Calculated properties

| crystal | space group | system | expt. | theory | remark | result |
|---|---|---|---|---|---|---|
| Pb2CdSnTe4 | R3m | - | - | PBEsol | - | arithmetic mean of the Voigt and Reuss shear moduli 19.35 GPa; VRH-averaged elastic modulus E 51.18 GPa; elastic tensor component C11 74.22 GPa; elastic tensor component C12 33.42 GPa; elastic tensor component C13 38.20 GPa; elastic tensor component C33 65.18 GPa |
| F6Li2Sn | P-31m, no. 162 | - | - | SG4 | - | E_form -2.68 eV per atom |
| K2CdGeO4 | I-4 | - | - | r2SCAN | without LO-TO splitting | maximum zone-center phonon frequency (no LO-TO splitting) 751 cm⁻¹ |
| AsGaSSi | P3m1, no. 156 | - | - | PBEsol+D3 | - | theoretical energy band gap 1.02 eV |
| AlNiP | P-6m2 | - | - | r2SCAN | - | wavenumber of the lowest-lying optical phonon at the Brillouin zone centre (negative if imaginary) 121.0 cm⁻¹ |
| BC4CuN4 | P-43m, no. 215 | -4.5% axial strain along [001] at fixed cross-section | - | HSEsol | - | wavenumber of the lowest-lying optical phonon at the Brillouin zone centre (negative if imaginary) 47.19 cm⁻¹ |
| AgHg2LuS2Se2 | Cm, no. 8 | - | - | HISS | - | theoretical lowest direct band-gap energy E_dir 1.248 eV; direction-averaged hole mass m_h (harmonic mean) 0.845 mₑ |
| Al2LaNi | Cmcm, no. 63 | - | - | BEEF-vdW | - | DOS within ~0.2 eV of E_F 0.617 states/eV per atom |
| CuKS | Cmcm, no. 63 | - | - | PBEsol | - | theoretical energy band gap 0.48 eV |
| NiRhY | Imma, no. 74 | - | - | HISS | - | DOS within ~0.2 eV of E_F 0.691 states/eV per atom |
| rock-salt CsF | Fm-3m | +0.8% uniaxial strain along [001] | - | PET-OMAD-S (machine-learned potential) | - | elastic strain energy 0.204 meV atom⁻¹; σ (uniaxial, tension positive) 0.307 GPa |
| Co5Ti | P-62m, no. 189 | - | - | AM05 | doubtful | magnetic moment per atom 0.81 μB/atom |
| HfO3Pb | P21/m, no. 11 | - | - | PBEsol | without LO-TO splitting | maximum zone-center phonon frequency (no LO-TO splitting) 661 cm⁻¹ |
| Al2Se2Te | I41md, no. 109 | -4.5% axial strain along [100] at fixed cross-section | - | PBEsol | - | wavenumber of the lowest-lying optical phonon at the Brillouin zone centre (negative if imaginary) 48.30 cm⁻¹; average high-frequency dielectric constant 6.635; isotropically averaged refractive index n(λ → ∞) 2.576 |
| B2NiY | Amm2, no. 38 | - | - | r2SCAN | without LO-TO splitting | maximum zone-center phonon frequency (no LO-TO splitting) 1022 cm⁻¹ |
| β-AuTi3 | - | - | - | HSE06 | - | E_form -0.35 eV per atom |
| AlGaSe2 | P-6m2, no. 187 | - | - | vdW-DF2 | - | theoretical lowest direct band-gap energy E_dir 0.589 eV |
| K3ORb3Te2 | Fmm2, no. 42 | - | - | PBEsol | - | volume per atom 34.7 Å^3/atom |
| Cd3K6O | C2/m, no. 12 | - | - | r2SCAN | - | wavenumber of the lowest-lying optical phonon at the Brillouin zone centre (negative if imaginary) 11.02 cm⁻¹ |
| K4Cu3Ag | Pmm2 | - | - | BEEF-vdW | - | volume per atom 35.5 Å^3/atom |
| MgTe2Zn | I-42d, no. 122 | - | - | r2SCAN | - | cell parameter a 6.313 Å; c-axis length 12.50 Å; calculated density 4.599 g/cc; average nearest-neighbor distance 2.693 Å; mean interatomic distance between magnesium and its 4 nearest neighbouring atoms 2.793 Å |
| Ni6SeTe3 | R3, no. 146 | - | - | r2SCAN | - | E_form -0.19 eV per atom |
| TiAs | P-6m2 | - | - | LDA (VWN) | - | DOS within ~0.2 eV of E_F 1.151 states/eV per atom; average v_F 2.093 10⁵ m/s; DOS spin polarization near E_F -6.27 %; largest atomic spin magnetic moment 0.347 μ_B |
| AsCsK2O4 | I-42m, no. 121 | pressurized to 2.5 GPa | - | r2SCAN+D4 | - | wavenumber of the lowest-lying optical phonon at the Brillouin zone centre (negative if imaginary) 58.00 cm⁻¹; average high-frequency dielectric constant 2.628; isotropically averaged refractive index n(λ → ∞) 1.621; optical birefringence (extraordinary minus ordinary) -0.001 |
| Al2GaMgZn | I4mm, no. 107 | - | - | PBEsol | - | product of resistivity and electron mean free path along the c direction 29.16 10⁻¹⁶ Ω m² |
| BiVO4 | C2 | - | BiVO4 (Pbcn): volume 13.46 Å³/atom (diffraction) | r2SCANh | - | volume per atom 15.5 Å^3/atom |
| Br2ClY | C2/m, no. 12 | - | - | LDA | - | compression modulus 11 GPa |
| BaSI | Immm | - | - | GLLB-SC | - | electron effective mass 0.76 mₑ |
| K4Na2PSb | P-6m2, no. 187 | - | - | RPA@r2SCAN | - | E_form -0.47 eV per atom |
| In3MgPd2 | P6/mmm, no. 191 | - | - | r2SCAN+SOC | - | E_form -0.25 eV per atom |
| Ag3CuNi | Cm, no. 8 | - | - | r2SCAN | - | cell parameter a 8.672 Å; lattice constant b 3.876 Å; c-axis length 6.078 Å; calculated density 10.06 g/cc; average nearest-neighbor distance 2.677 Å; conventional-cell β 133.9 deg |
| AlH6LiRb2 | P-3m1, no. 164 | - | - | PET-MAD-S 1.6 (machine-learned potential) | - | compression modulus 18 GPa |